Computed values

Compound  Symmetry  Case  expt.  Theory  Remark  Result
HfNbC2 (hafnium niobium carbide)  P-6m2  (11-20) slab, thickness t = 6.4 Å  -  PBEsol  -  electronic density of states near the Fermi level (within about 0.2 eV) 0.616 states/eV per atom
NiPd  R-3m  (11-20) surface, 7.9 Å film  -  LDA  -  work function Φ 5.10 eV
LaAsTe (010) surface  Pnma  thickness t = 4.1 Å  -  PBEsol+D3  -  electron affinity 4.54 eV
Hf2GeSiO8  C2/m  -  -  SevenNet-0 (machine-learned potential)  -  ΔHf -2.76 eV/atom
Ta2TiC3 (tantalum titanium carbide)  C2/m  (100) slab, thickness t = 6.6 Å  -  PBEsol  -  average distance from each atom to its closest neighbor 2.133 Å; slab thickness between the outermost nuclei 4.491 Å; minimum distance between any two atoms 2.071 Å
GeCrTe3  -  freestanding sheet  -  PBE+U  -  maximum atom-resolved spin moment 3.560 Bohr magnetons
MgAg2Al intermetallic  Fm-3m  (110) slab, thickness t = 6.9 Å  -  EAM (force field)  -  surface formation energy 0.78 J m-2
HfNbN2 (hafnium niobium nitride)  P-6m2  -  -  PBE  -  electronic density of states near the Fermi level (within about 0.4 eV) 0.348 states/eV per atom
WC-type NbN  P-6m2  -  volume 10.44 Å³/atom (diffraction)  r²SCAN  -  cell volume per atom 10.9 Å³/atom
AgNiCuAl intermetallic  P4mm  -  -  PET-OMat-S (machine-learned potential)  -  ΔHf -0.19 eV/atom
Janus SnSSe  -  freestanding sheet, 2-layer  -  HSE06@PBE  doubtful  ionisation energy 6.31 eV
Ba2SrTi3O9 (barium strontium titanium oxide)  P3m1  -  -  PBE  -  ΔHf -3.08 eV/atom
Al2GeSiO7 (010) surface  Cm  thickness t = 3.9 Å  -  r²SCAN  doubtful: the cell's symmetry or starting geometry may have kept it from a lower structure  ionisation energy 5.96 eV
hexagonal ZnTe  P63mc  -  ZnTe (F-43m): formation enthalpy -119.3 kJ/mol (298 K)  SevenNet-0+D3(BJ) (machine-learned potential)  -  ΔHf -0.40 eV/atom
MoB2 (molybdenum boride)  P63/mmc  -  -  PBEsol  doubtful  electronic density of states near the Fermi level (within about 0.4 eV) 0.286 states/eV per atom
Ba2CaMoO6 (barium calcium molybdenum oxide)  Fm-3m  -  -  PW91  doubtful: it includes the strain energy of another functional's geometry  ΔHf -2.84 eV/atom